DFT results

| formula | space group | system | theory | remark | result | experimental value |
|---|---|---|---|---|---|---|
| simple cubic selenium | Pm3̄m | at p = 4 GPa | GGA-PBEsol | - | DOS within ~0.2 eV of E_F 0.450 states/eV per atom; ⟨v_F⟩ 16.94 10⁵ m/s | - |
| h-Al₂Ti | - | -2.4% [100] uniaxial strain | r²SCAN+rVV10 | - | DOS within ~0.2 eV of E_F 0.384 states/eV per atom | - |
| GaInO₃ | R32 | biaxially strained by -1% in the (112̄0) plane | GGA-PBE | - | strain energy E_s 2.162 meV atom⁻¹; average in-plane normal stress (+ tensile, − compressive) -2.756 GPa | - |
| ordered Sn₀.₅Ge₀.₅S₀.₅Se₀.₅ | Pm | +3% biaxial strain parallel to (001), zero out-of-plane strain | r²SCAN+rVV10 | doubtful | electron effective mass 0.30 m_0 | - |
| Al2InGa3N3Sb3 | P31m | - | GGA-PBEsol | - | formation energy per atom -0.2 eV/atom | - |
| Pt₃IrSi₄ | Pm | biaxially strained by +2.4% in the (010) plane | r²SCAN | - | DOS within ~0.2 eV of E_F 0.228 states/eV per atom; strain energy E_s 15.04 meV atom⁻¹; average in-plane normal stress (+ tensile, − compressive) 6.342 GPa | - |
| Ni₂CoSr₂F₁₀ | C2/m | - | PBE+U | - | maximum local spin moment 2.790 μB | - |
| TaZrYLu | Pmm2 | at p = 4 GPa | r²SCAN | - | longest center-to-vertex distance in the Zr coordination polyhedron 3.493 Å; volume change -4.699 % | - |
| cubic perovskite SrNbO3 | Pm-3m | - | PET-OMat-S (machine-learned potential) | - | incompressibility 168 GPa | - |
| hexagonal-diamond germanium | P6₃/mmc | biaxially strained by +3.6% in the (0001) plane | GGA-PBEsol | - | strain energy E_s 28.25 meV atom⁻¹; average in-plane normal stress (+ tensile, − compressive) 5.139 GPa | - |
| Hf2Ti2CN3 | R-3m | on the lattice of Hf2Zr2CN3 | r²SCAN | - | average nearest-neighbor distance 2.279 Å; average nearest-neighbor distance at the 6-coordinate Ti site 2.264 Å | - |
| AgBP₂S₆ | - | nanosheet, -0.75% in-plane biaxial strain | PBE0@PBE | - | calculated smallest valence-to-conduction band gap at the same k-point 3.051 eV | - |
| PbSi4C2Ge3 | R3m | - | DFT-LDA | - | DOS within ~0.2 eV of E_F 0.238 states/eV per atom | - |
| Bi₂Te₃ (bismuth telluride) | - | nanosheet | DFT-LDA | without LO-TO splitting | highest-frequency Γ mode without LO–TO splitting 153 cm-1 | - |
| ordered PdSi₀.₂₅Ge₀.₇₅ | Pm | lattice fixed to that of Ni₄SiGe₃ | revPBE | - | calculated electronic band gap 0.0 eV | - |
| GeAs₂S₂Te₂ | I4̄m2 | - | DFT-LDA | doubtful | DOS within ~0.2 eV of E_F 0.355 states/eV per atom | - |
| ZrMoCS | P-6m2 | - | MACE-MPA-0 (machine-learned potential) | - | incompressibility 166 GPa | - |
| α-lithium aluminate | - | +1.6% [11̄00] uniaxial strain | GW (G0W0@PBE) | - | calculated smallest valence-to-conduction band gap at the same k-point 8.754 eV | - |
| Al4Sb3P | P-43m | +3% uniaxial strain along [111] | GGA-PBEsol | - | electron effective mass 0.20 m_0 | - |
| 4H-tin diselenide | P6₃mc | - | PBE+D3(BJ) | - | calculated smallest valence-to-conduction band gap at the same k-point 0.529 eV | SnSe2 (CdI2 type, P-3m1): smallest direct gap = 1.97 eV (single crystal, 77 K, allowed direct transitions, optical absorption edge) |
| TiMoN2 | P-3m1 | - | GGA-PBE | - | ⟨v_F⟩ 3.710 10⁵ m/s | - |
| InS (indium monosulfide) | P6̄m2 | - | PET-MAD-S 1.6+D3(BJ) (machine-learned potential) | without LO-TO splitting | highest-frequency Γ mode without LO–TO splitting 304 cm-1 | InS (Pnnm): highest zone-centre phonon = 317.6 cm⁻¹ (single crystal, 300 K, Raman scattering) |
| TiO₂ (titanium dioxide) | P4₂/nmc | at p = 4 GPa | GGA-PBEsol | - | length of lattice vector a 3.351 Å; c-axis length 5.043 Å; mass density 4.684 g/cm^3; average nearest-neighbor distance 1.889 Å; minimum first-shell coordination distance d_min of Ti 1.889 Å; longest center-to-vertex distance in the Ti coordination polyhedron 1.889 Å | TiO2 (phase not stated) at ambient pressure: density = 4.24 g/cm³ (ceramic, true density) |
| MnCdTe2 | R3m | - | DFT-LDA | not the ground state | total magnetic moment per atom 1.2 Bohr magnetons per atom | - |